formula & symmetry & system & theory & result & experiment \\
\hline
orthorhombic PrOsIrB2 (praseodymium osmium iridium boride) & No. 43 & - & DFT-PBEsol & rise of pressure for each kelvin at fixed volume and 300 K by PBEsol 3.15 MPa/K; absolute value of the mean linear thermal expansion at 300 K by PBEsol 5.2 10⁻⁶/K & - \\
monoclinic sodium aluminum molybdate & No. 15 & - & DFT-r2SCAN & electronic permittivity 3.14; lowest optical vibration at Γ 41 cm⁻¹; highest vibration at Γ, with the longitudinal shift 1012 cm⁻¹ & - \\
trigonal thallium aluminum molybdate & No. 164 & - & r²SCAN+rVV10 & net magnetic moment 0.0 μB/atom & - \\
monoclinic KGaCr2O8 (potassium gallium chromium oxide) & No. 12 & - & DFT-r2SCAN & net magnetic moment 0.0 μB/atom & - \\
CsLuF4 & Cmcm & - & r²SCAN+rVV10 & static dielectric constant 6 & - \\
hexagonal YRhP (yttrium rhodium phosphide) & No. 194 & - & PBEsol, quasi-harmonic to first order & mean linear thermal expansion at 300 K by PBEsol 8.0 10⁻⁶/K; mean linear thermal expansion from 300 to 1000 K by PBEsol 8.4 10⁻⁶/K; mean Grüneisen parameter at 300 K by PBEsol 1.39; thermal pressure coefficient at 300 K by PBEsol 3.00 MPa/K & - \\
beta-zirconium nitride chloride & - & temperature: 300 & r²SCAN+rVV10 & share of the heat-carrying phonons' scattering that is by four-phonon collisions at 300 K by the Boltzmann equation in r2SCAN 6 %; free path beyond which half of the heat is carried at 300 K by the Boltzmann equation in r2SCAN 40.5 nm & - \\
tetragonal intermetallic La2NiPb6 & No. 107 & - & the learned potential PET-OMATPES, at its own relaxed structure and not DFT's & volume, as a learned potential alone relaxes it 28.29 Å³ per atom; formation energy, as a learned potential alone relaxes it -0.435 eV per atom; energy above rivals, as a learned potential alone relaxes it 68 meV per atom & - \\
rhombohedral arsenic trihydride & No. 160 & - & DFT-r2SCAN & density 1.70 g/cm³; energy above competing phases 91 meV/atom; cohesive energy 2.38 eV/atom & AsH3 (phase not stated): density 1.96 g/cm³ (103 K) \\
monoclinic Sr2CdWO6 & - & - & DFT-r2SCAN & static dielectric constant 22 & - \\
G-phase Mg6Ni16Si7 & - & - & a learned potential, quasi-harmonic to first order, on a structure that the potential relaxed and DFT didn't & thermal expansion along c at 300 K by a learned potential 11.2 10⁻⁶/K & - \\
monoclinic Al4CrO5(OH)5 & No. 11 & - & r²SCAN+rVV10 & formation energy -2.4 eV/atom & - \\
orthorhombic sodium aurate & No. 63 & - & DFT-r2SCAN & mean electron effective mass 0.82 m_e & - \\
ThPoO4 & P4/mmm & - & DFT-r2SCAN & electronic permittivity 6.03; lowest optical vibration -110 cm⁻¹; highest vibration at Γ, with the longitudinal shift 572 cm⁻¹ & - \\
ZnGa2Se4 & P-42c & - & DFT-HSE06 & theoretical least direct gap 2.30 eV & ZnGa2Se4 (defective stannite, I-42m): band gap 2.44 eV (single crystal, 0 K, temperature-dependent optical absorption) \\
monoclinic TeIBr & No. 11 & - & r²SCAN+D4 & theoretical least direct gap 0.99 eV & - \\
tetragonal Zr2P3S & No. 99 & wavelength: 633, thickness: 10 & r²SCAN+rVV10, from the optical spectrum & plasma energy of the free electrons 4.91 eV & - \\
rhombohedral lithium cyanate & No. 160 & - & r²SCAN+D4 & formation energy -1.1 eV/atom & - \\
triclinic CaGa2SiO6 & No. 2 & - & DFT-r2SCAN & electronic permittivity by r2SCAN 3.30 & - \\
tetragonal intermetallic BaPtAg3 & No. 107 & - & DFT-r2SCAN & formation energy -0.3 eV/atom & - \\
cubic intermetallic Y3ScZn4 & No. 229 & - & isotropic Eliashberg theory in PBEsol & superconducting temperature by isotropic Eliashberg theory 3.1 K & - \\
tetragonal Ca2Al5Si (calcium aluminum silicide) & No. 123 & - & DFT-PBEsol & formation energy -0.2 eV/atom & - \\
hexagonal sodium peroxide & No. 189 & - & DFT-HSE06 & static dielectric constant 6 & - \\
monoclinic K3BAs2 & No. 15 & - & r²SCAN+rVV10 & density 2.54 g/cm³; energy above competing phases 57 meV/atom; cohesive energy 2.97 eV/atom & density 2.464 g/cm³ (monoclinic, calculated from X-ray cell) \\
rhombohedral Ti4SnC3 (titanium tin carbide) & No. 166 & - & DFT-r2SCAN & volume 13 Å³/atom & - \\
monoclinic Na4BaTe2 (sodium barium telluride) & No. 6 & - & r²SCAN+rVV10 & volume 37 Å³/atom & - \\
rhombohedral tungsten(VI) oxide & No. 161 & - & DFT-HSE06 & theoretical least direct gap 3.45 eV & WO3 (P21/c): smallest direct gap 3.5 eV (direct optical gap, photoelectrochemical) \\
orthorhombic Mg2PBr & No. 33 & - & r²SCAN+rVV10 & formation energy -1.0 eV/atom & - \\
cubic niobium monocarbide & - & - & r²SCAN+rVV10 & formation energy -0.7 eV/atom & formation enthalpy -33.2 kcal/mol (298 K) \\
hexagonal KTaTe2 (potassium tantalum telluride) & No. 194 & - & DFT-r2SCAN & net magnetic moment 0.0 μB/atom & - \\
tetragonal Tl2HgSnSe4 (thallium mercury tin selenide) & No. 121 & - & r²SCAN, of the electrons alone & birefringence 0.233; refractive index 3.045 & - \\
cubic intermetallic TiNiBe4 & No. 216 & - & DFT-r2SCAN & volume 10 Å³/atom & - \\